Lattice constant a: theory against experiment

BiF5 (I4/m): calculated: PBE+D3(BJ) 6.63 Å | measured: 6.581 Å (diffraction)
O3-type NaVS2: calculated: PBE 3.587 Å | measured: 3.57 Å (α-NaFeO2 type, hexagonal axes)
TiMnSn4 (P6222): calculated: PBE 5.638 Å | measured: 5.554 Å
alpha-FeSi2: calculated: PBEsol 2.677 Å; r2SCAN 2.68 Å; PBE 2.703 Å | measured: 2.684 Å (tetragonal)
K2OsO2Cl4 (I4/mmm): calculated: HSE06 7.129 Å | measured: 6.991 Å (diffraction)
G-phase V6Ni16Si7: calculated: PBE 11.04 Å | measured: 11.153 Å (Th6Mn23 type (G phase)); 11.13 Å (G phase, Mg6Mn23 type)
Cs2KMnF6 (I4/mmm): calculated: PBE+U 6.419 Å | measured: 6.319 Å (single crystal, single-crystal X-ray diffraction); 6.317 Å (tetragonal distorted elpasolite)
pyrochlore In2Mn2O7: calculated: PBE+U 9.877 Å; PBE 9.815 Å; PBEsol 9.713 Å | measured: 9.711 Å (cubic pyrochlore, 300 K, powder XRD)
RuO2 (P42/mnm): calculated: HSE06 4.497 Å; vdW-DF3-opt2 4.487 Å; PBEsol 4.466 Å; SCAN 4.497 Å; vdW-DF2 4.609 Å; rev-vdW-DF2 4.493 Å; PBE0 4.497 Å; LDA 4.425 Å | measured: 4.49 Å (tetragonal); 4.51 Å (tetragonal); 4.491 Å (tetragonal); 4.49 Å
hexagonal ZnIn2S4 (P63mc): calculated: rev-vdW-DF2 3.897 Å; PBE+D3(BJ) 3.883 Å; r²SCAN+D3(BJ) 3.873 Å | measured: 3.85 Å (polytype IIb, 300 K)
ZrO2 (P42/nmc): calculated: r2SCAN 3.601 Å; LDA 3.557 Å; PBEsol 3.585 Å; BLYP 3.655 Å; PBE 3.621 Å; HSE06 3.589 Å; PBE0 3.59 Å; HSEsol 3.565 Å | measured: 5.11 Å (tetragonal, face-centred fluorite-type cell)
Co2SiO4 (Fd-3m): calculated: PBEsol 8.062 Å; PBE 8.157 Å | measured: 8.14 Å (spinel, high-pressure phase)